| Crystal | Space group | Case | Functional | Remark | Average volume per atom [Å³/atom] | measured |
|---|---|---|---|---|---|---|
| Ti<sub>5</sub>Fe<sub>4</sub>Au | #123 | - | r2SCAN | - | 13.5 | - |
| In<sub>2</sub>O | #166 | - | rev-vdW-DF2 | doubtful: it relaxed to a cell whose proportions differ from the given one's by over 8% | 20.3 | - |
| Zn<sub>2</sub>SiO<sub>4</sub>-V | #74 | -2.4% biaxial strain in the (100) plane | PET-MAD-S 1.6 (machine-learned potential) | - | 9.6 | unstrained Zn2SiO4 (Imma): volume 9.90 Å³/atom (diffraction) |
| Zn<sub>2</sub>Hg<sub>2</sub>SSe<sub>3</sub> | #156 | +1.6% biaxial strain in the (0001) plane | r2SCAN | - | 25.7 | - |
| Sc<sub>4</sub>RhAu<sub>2</sub>Ga | #166 | - | MACE-MPA-0 (machine-learned potential) | - | 18.9 | - |
| Zr<sub>4</sub>VC<sub>3</sub>N<sub>2</sub> | #166 | - | PET-OMAD-S (machine-learned potential) | - | 11.5 | - |
| cubic perovskite LaCuO<sub>3</sub> | - | at 4 GPa | r2SCAN+SOC | - | 11.1 | LaCuO3 (P4/mmm) at ambient pressure: volume 11.59 Å³/atom (diffraction) |
| CaPdAgSn2 | I-4m2 | - | LAK | - | 25.1 | - |
| Mo3Pt5 | P4/mmm | - | r2SCAN | - | 15.2 | - |
| Ge2SnTe4 | C2/m | -2.4% biaxial strain in the (001) plane | r2SCAN | - | 29.7 | - |
| 87R-SiC | #160 | +1.5% uniaxial strain along [1-100] | PBEsol | - | 10.4 | unstrained SiC (R3m): volume 10.36 Å³/atom (diffraction) |
| C<sub>7</sub>H<sub>8</sub>N<sub>4</sub>S | #4 | - | r2SCAN+D3(BJ) | - | 9.9 | volume 10.49 Å³/atom (296 K, diffraction) |
| Sc<sub>2</sub>Pd<sub>3</sub>ZnSi<sub>4</sub> | #115 | - | PBEsol | - | 15.7 | - |
| stannite CuMn<sub>2</sub>InSe<sub>4</sub> | - | -1% uniaxial strain along [110] | MACE-MPA-0 (machine-learned potential) | - | 25.6 | - |
| Ti<sub>3</sub>Ni | #223 | - | MACE-MPA-0 (machine-learned potential) | - | 15.0 | - |
| CuGaSTe | #160 | - | r2SCAN+D3(BJ) | - | 21.1 | - |
| Mg<sub>6</sub>ZnAl | #65 | P4/mmm order | MACE-MPA-0 (machine-learned potential) | - | 20.7 | - |
| C<sub>8</sub>H<sub>7</sub>IO<sub>2</sub>Ru | #2 | - | r2SCAN+D3(BJ) | - | 12.6 | volume 13.41 Å³/atom (298 K, diffraction) |
| IrMn | #123 | +1.5% biaxial strain in the (001) plane | r2SCAN | - | 13.9 | unstrained IrMn (P4/mmm): volume 13.53 Å³/atom (diffraction) |
| Hg2CuTi-type Ti<sub>2</sub>FeGa | - | -1.2% uniaxial strain along [111] | PET-OMat-S (machine-learned potential) | - | 14.2 | - |
| TaNi5Al4 | P4/mmm | - | MACE-MPA-0 (machine-learned potential) | - | 12.4 | - |
| Y<sub>3</sub>Ru<sub>2</sub>Zn<sub>4</sub> | #12 | - | PET-OMat-S (machine-learned potential) | - | 19.7 | - |
| Ni<sub>6</sub>Ga<sub>2</sub>In | #12 | - | PET-OMat-S (machine-learned potential) | - | 12.6 | - |
| Co<sub>3</sub>PdGe<sub>4</sub> | #12 | - | SevenNet-0 (machine-learned potential) | - | 14.0 | - |